Simulation summary

When MnFeNi₄Cu₂N₂ (I4/mmm, #139) is calculated with optB86b-vdW (remark: not the ground state), the magnetization M is 0.7 μB/atom.

We ran RPA@r²SCAN on ordered Al₀.₅In₀.₅O (I4mm, #107) and found that its alloy formation enthalpy from the I4/mmm parent compounds InO and AlO is -30.24 meV per atom.

We ran PET-OMat-S (machine-learned potential) on BaCdSn (Imm2, #44) and found that its formation energy is -0.5 eV per atom.

We ran r²SCAN+rVV10 on HgBeS₂ (Cm, #8) and found that its mean atomic volume is 19 Å³/atom.

When BaTa2O6 (P-31m) (+0.8% biaxial strain in the (0001) plane) is calculated with HSE06+BSE, the E_B of the lowest-lying direct exciton is 1.093 eV, the energy of the first bright exciton is 4.861 eV and the index of refraction at 589 nm (excitons included) is 2.091.

When Pd₃PtAu₂In₆ (Immm, #71) is calculated with DFT-r2SCAN, the density of electronic states g(E) within roughly 0.4 eV on either side of the Fermi level is 0.273 states/eV per atom, the highest Γ-point phonon frequency of the simulation cell is 156.8 cm⁻¹ and the alloy formation enthalpy from the Fm3̄m parent compounds PdPtIn₂ and PdAuIn₂ is -5.807 meV per atom.

When PdIn (R3̄m, #166) is calculated with DFT (LDA), the mean atomic volume is 17 Å³/atom.

When B4PAsSb2 (Amm2) is calculated with DFT (LDA), the conduction-band effective mass is 0.31 m₀.

We ran evGW0@r²SCAN on In2GaP2Sb (I-4m2) and found that its calculated E_g (direct) is 0.847 eV.

When LaZrPd2Sb2 (P-3m1) is calculated with DFT-PBEsol, the mean atomic volume is 22 Å³/atom.

When SiC₃O₈ (C2, #5) is calculated with DFT-r2SCAN, the θ_D from elastic constants is 743.5 K.

When Ca₂InGaN₂ (P4mm, #99) (under 6 GPa) is calculated with DFT-r2SCAN, the mean atomic volume is 16 Å³/atom.

We ran PET-OMat-S (machine-learned potential) on TaCo₂As₂ (P3̄m1, #164) and found that its polycrystalline shear modulus in the Voigt-Reuss-Hill approximation is 45.81 GPa, its Young's modulus E in the Hill approximation is 125.5 GPa, its elastic stiffness c11 is 225.2 GPa, its elastic stiffness c12 is 122.8 GPa, its elastic stiffness c13 is 128.7 GPa and its elastic stiffness c33 is 238.7 GPa.

We ran DFT-PBEsol on VMn₃Sn₂C₂ (P3m1, #156) and found that its compression modulus is 164 GPa.

We ran DFT-HSE06 on PtPdCo₄ (F4̄3m, #216) and found that its calculated band gap is 0.0 eV.

When ordered Mg₀.₅Zn₀.₅O (P6̄m2, #187) (under biaxial strain of +1% in the (101̄0) plane) is calculated with LMBJ, the calculated E_g (direct) is 3.957 eV. Measurements on Mg0.5Zn0.5O (alloy, P63mc) find a band gap of 4.5 eV (film).